## Cu2MgSiS4 [P-3m1]
PBE+rVV10L results
DOS within ~0.2 eV of EF: 0.422 states/eV per atom

## PtAl4 [I4/m]
EAM (force field) results
arithmetic mean of the Voigt and Reuss shear moduli: 45.63 GPa
Hill-averaged Young's modulus: 123.6 GPa
elastic stiffness constant C11: 194.0 GPa
elastic stiffness constant C12: 108.4 GPa
elastic stiffness constant C13: 118.7 GPa
elastic stiffness constant C33: 190.1 GPa

## Pb2ZrRuO6 [I4/m]
DFT (PBE) results
volume per atom: 13.5 Å3/atom

## trigonal Se₂TaTe₂W [P3m1], +1.5% biaxial strain in the (0001) plane
DFT (PBE) results
remark: doubtful
DOS within ~0.4 eV of EF: 0.439 states/eV per atom

## orthorhombic MnMo [Cmmm], +1% uniaxial strain along [100], other dimensions held
DFT (PBEsol) results
theoretical band gap Eg: 0.00 eV

## trigonal NbSSe₃Ta [P3m1], +3% biaxial strain in the (0001) plane
DFT (r2SCAN) results
remark: doubtful
DOS within ~0.4 eV of EF: 0.682 states/eV per atom

## trigonal SSeSn [P3m1], +1.6% biaxial strain in the (0001) plane
PBE+D3(BJ) results
strain along the (0001) plane normal: -1.395 %

## tetragonal yttrium orthoniobate [I-4m2]
DFT (PBE) results
remark: doubtful
me*: 0.46 m_0

## tetragonal Co₈Nb₃Ti [P-4m2]
DFT (PBE) results
DOS within ~0.4 eV of EF: 1.467 states/eV per atom

## hexagonal Ge₃Si [P6₃mc]
GFN1-xTB (tight binding) results
remark: without LO-TO splitting
highest phonon wavenumber at q = 0 (without LO–TO splitting): 323 cm-1

## orthorhombic BiP₃Se₂Te₄ [Imm2]
DFT (r2SCAN) results
DOS within ~0.2 eV of EF: 0.460 states/eV per atom

## orthorhombic AlB₄Hf [Pmmm]
DFT (PBE) results
formation enthalpy: -0.45 eV/atom

## hexagonal Mo₃Te₃Tl [P6₃/m], +0.75% uniaxial strain along [11-20]
PET-OMat-S (machine-learned potential) results
volume per atom: 27.1 Å3/atom
experiment: unstrained Mo3Te3Tl (P63/m): volume = 25.20 Å³/atom (diffraction)

## Sn2S3Se [Pm], +1% biaxial strain in the (100) plane
hybrid DFT (HSE06) results
theoretical band gap Eg: 1.68 eV

## monoclinic Al₃As₂Ga₃Sb₄ [Cm]
DFT (r2SCAN) results
me*: 0.15 m_0

## B6AlSb7 [R3]
BLYP results
me*: 0.36 m_0